Benchmark for Ru7B3 (P63mc)

Debye temperature. Calculations give 486 K with DFT-r2SCAN. Measurements give 470.2 K (polycrystal, calorimetric, T^3 term of low-temperature specific heat).

Lattice constant c. Calculations give 4.705 Å with DFT-r2SCAN. Experiment gives 4.713 Å (single crystal, X-ray diffraction).

Lattice constant a. Calculations give 7.461 Å with DFT-r2SCAN. Measurements give 7.463 Å (hexagonal Ru7B3, ceramic, 300 K, powder XRD).